r²SCAN-L gives LuWO4 [Cmmm] a D(E) averaged from about 0.2 eV below to about 0.2 eV above EF of 0.445 states/eV per atom. PBEsol gives Ga4SSe5 [C2/m] a D(E) averaged from about 0.2 eV below to about 0.2 eV above EF of 0.232 states/eV per atom. WC gives NiCu [P3m1, no. 156] (pressurized to 4 GPa) a D(E) averaged from about 0.2 eV below to about 0.2 eV above EF of 1.127 states/eV per atom, a mean Fermi velocity ⟨vF⟩ of 2.533 10⁵ m/s, an electron spin polarization in an energy window around EF of -59.22 % and a maximum local spin moment of 0.425 μ_B. LDA predicts that Ni8Al [I4/mmm, no. 139] has a D(E) averaged from about 0.2 eV below to about 0.2 eV above EF of 1.489 states/eV per atom, an electron spin polarization in an energy window around EF of -46.47 % and a maximum local spin moment of 0.357 μ_B. vdW-DF-cx gives TiPt2S2Se4 [P-3m1, no. 164] (biaxially strained by -1% in the (0001) plane) a D(E) averaged from about 0.2 eV below to about 0.2 eV above EF of 0.278 states/eV per atom, an energy relative to the unstrained structure of 1.715 meV per atom and an avg. in-plane stress (+ = tension) of -1.523 GPa. HSE06 gives LuNb2Al4 [I4/mmm, no. 139] (biaxially strained by +1% in the (001) plane) a D(E) averaged from about 0.2 eV below to about 0.2 eV above EF of 0.327 states/eV per atom, an energy relative to the unstrained structure of 3.153 meV per atom and an avg. in-plane stress (+ = tension) of 2.716 GPa. MS2 gives SnS [Pm-3m, no. 221] a D(E) averaged from about 0.2 eV below to about 0.2 eV above EF of 0.510 states/eV per atom and a mean Fermi velocity ⟨vF⟩ of 6.245 10⁵ m/s. r²SCAN+rVV10 gives K2BaPtO4 [I-4m2, no. 119] (remark: doubtful: a missing or small moment may come from starting with too little spin, or none) a D(E) averaged from about 0.2 eV below to about 0.2 eV above EF of 1.386 states/eV per atom. mBEEF gives Ni2CuAl [Pmmn, no. 59] a D(E) averaged from about 0.2 eV below to about 0.2 eV above EF of 0.404 states/eV per atom. PBEsol predicts that Pt2Te3 [R-3m] has a D(E) averaged from about 0.2 eV below to about 0.2 eV above EF of 0.279 states/eV per atom. r²SCAN gives YZr2Al4 [I4/mmm, no. 139] a D(E) averaged from about 0.2 eV below to about 0.2 eV above EF of 0.879 states/eV per atom. r²SCAN gives CaMn2P2 [I4/mmm, no. 139] a D(E) averaged from about 0.2 eV below to about 0.2 eV above EF of 0.504 states/eV per atom, an electron spin polarization in an energy window around EF of -42.75 % and a maximum local spin moment of 1.534 μ_B. In the lab, CaMn2P2 (P-3m1) shows an ordered moment of 4.2 μB (for Mn, give or take 0.5, at a low temperature, by neutron diffraction, on a single crystal). HSE12s predicts that CoPtNiSi6 [P3m1, no. 156] has a D(E) averaged from about 0.2 eV below to about 0.2 eV above EF of 0.126 states/eV per atom. r²SCAN predicts that MgAuSb [P6_3/mmc, no. 194] has a D(E) averaged from about 0.2 eV below to about 0.2 eV above EF of 0.203 states/eV per atom. r²SCAN+rVV10+SOC gives LaIrGa2 [Cmcm, no. 63] a D(E) averaged from about 0.2 eV below to about 0.2 eV above EF of 0.606 states/eV per atom. r²SCAN gives rutile VO2 [P42/mnm] (-3% uniaxial strain along [110]) a D(E) averaged from about 0.2 eV below to about 0.2 eV above EF of 0.471 states/eV per atom, an electron spin polarization in an energy window around EF of 100 %, a maximum local spin moment of 1.143 μ_B, an energy relative to the unstrained structure of 14.50 meV per atom and a uniaxial normal stress (compression negative) of -15.74 GPa.